DFT results

[PET-OMat-S (machine-learned potential)] TaTiS2Se2 (P-6m2) (remark: doubtful: it includes the strain energy of another functional's geometry): ΔHf = -1.0 eV per atom
[DFT (LDA)] CdZnTe2 (P3m1): elastic stiffness coefficient c33 = 94.00 GPa, elastic stiffness coefficient c44 = 15.97 GPa, Voigt-Reuss-Hill Poisson ratio ν_VRH = 0.327, speed of sound (longitudinal, polycrystalline) = 3.541 km/s, vt (polycrystal) = 1.795 km/s, ΘD (elastic) = 192.0 K
[DFT (PBEsol)] YScTa2Ga4As4 (C222), -1% uniaxial strain along [100]: maximum distance from Y to its first-shell neighbors = 3.403 Å, mean lateral strain ε_lat = 0.140 %
[PET-MAD-S 1.6 (machine-learned potential)] zirconium carbide (ZrC) (P-6m2): energy difference ΔE vs. the rock salt (B1) structure = 776.3 meV per atom
[DFT (PBE)] indium gallium magnesium oxide (InGaMgO4) (R3m) (remark: without LO-TO splitting): highest optical phonon frequency at Γ = 624 1/cm
[DFT (PBE)] m-Li2ZrO3, +0.5% biaxial strain in the (001) plane (remark: doubtful): harmonic average of the effective mass of holes over crystal directions = 1.499 m_e
[DFT (LDA)] rock-salt PbTe (Fm-3m): V/N = 32 Å3/atom; vs measured: volume = 33.90 Å³/atom (diffraction)
[DFT (PBEsol)] InGaPSb (R3m), -1.5% biaxial strain in the (0001) plane, other dimensions held: average distance from each atom to its closest neighbor = 2.495 Å, shortest P–neighbor distance in the first coordination shell = 2.347 Å, maximum distance from P to its first-shell neighbors = 2.546 Å